Simulation summary

| Compound | Symmetry | Method | Result | lab value |
|---|---|---|---|---|
| Li5Mn3P4 | P-42m | r2SCAN meta-GGA | enthalpy of formation -0.7 eV/atom | - |
| CsInSnCl6 | P21 | HSEsol | volume per atom 31 A^3/atom | - |
| Li2CrO3 | Ama2 | r2SCAN+U | net magnetization 0.0 Bohr magnetons per atom | - |
| Rh2O3(II)-type Fe2O3 | Pbcn | HSE06 hybrid DFT | net magnetization 0.0 Bohr magnetons per atom | Fe2O3 (maghemite (γ)): saturation moment per atom = 0.5 μB |
| WHI2 | Cmcm | r2SCAN+U+rVV10 | volume per atom 29 A^3/atom | - |
| RbCo2H6 | Fd-3m | r2SCAN meta-GGA | enthalpy of formation -0.1 eV/atom | - |
| MgIn2S4 | P3m1 | r2SCAN meta-GGA | volume per atom 24 A^3/atom | MgIn2S4 (Fd-3m): volume = 21.80 Å³/atom (diffraction) |
| KNaSeS | P63mc | r2SCAN+rVV10 | D_calc 2.58 g/cm³; energy relative to competing phases 41 meV/atom; atomization energy per atom 3.00 eV/atom | - |